HSE12s gives rhombohedral BiBaO₃ a theoretical smallest valence-to-conduction band gap at the same k-point of 2.131 eV.

HSE06 predicts that Ca₅B₃O₉F in Cm (P = 8 GPa) has a theoretical smallest valence-to-conduction band gap at the same k-point of 6.476 eV.

rSCAN gives Te₂Se in P6₃mc (under uniaxial strain of +1% in the [11̄00] direction) a theoretical smallest valence-to-conduction band gap at the same k-point of 0.661 eV.

vdW-DF-C09 predicts that CuLu₃O₆ in P1̄ (under uniaxial strain of +1% in the [100] direction) has a theoretical smallest valence-to-conduction band gap at the same k-point of 0.841 eV.

DD-PBE0+SOC gives GeBi₂Te₄ in R3̄m (under uniaxial strain of -1% in the [0001] direction) (remark: doubtful: the gap is so narrow that the bands may be crossed or inverted) a theoretical smallest valence-to-conduction band gap at the same k-point of 0.074 eV. Experiment gives unstrained GeBi2Te4 (R-3m) a band gap of 0.18 eV.

evGW@r²SCAN gives Li₂NaF₃ in I4/mmm a theoretical smallest valence-to-conduction band gap at the same k-point of 11.84 eV.

TPSS gives HfAg₂Rb₂S₄ in C222 a theoretical smallest valence-to-conduction band gap at the same k-point of 2.468 eV.

HSE12s gives AgGaTe2 in I-42d a theoretical smallest valence-to-conduction band gap at the same k-point of 1.280 eV. In the lab, AgGaTe2 (I-42d) shows a band gap of 1.15 eV.